DFT results

Cu2SnTe2S (Imm2) by PBEsol => mean atomic volume 25 Å³ per atom
cubic perovskite SrCrO3 (Pm-3m) by r2SCAN => mean atomic volume 11 Å³ per atom
SrSnTeO6 (P312) by r2SCAN => mean atomic volume 15 Å³ per atom
La2NiSi (Pmc21) by r2SCAN+rVV10 => mean atomic volume 24 Å³ per atom
Fe7Co2 (P-3m1) by r2SCAN => mean atomic volume 11 Å³ per atom
ScZr2Bi (I-4) by r2SCAN => mean atomic volume 24 Å³ per atom
defect chalcopyrite HgAl2Te4 by r2SCAN+rVV10 => mean atomic volume 32 Å³ per atom
Sr2PdO3 (Immm) by r2SCAN => mean atomic volume 15 Å³ per atom; vs measured: volume = 15.10 Å³/atom (diffraction)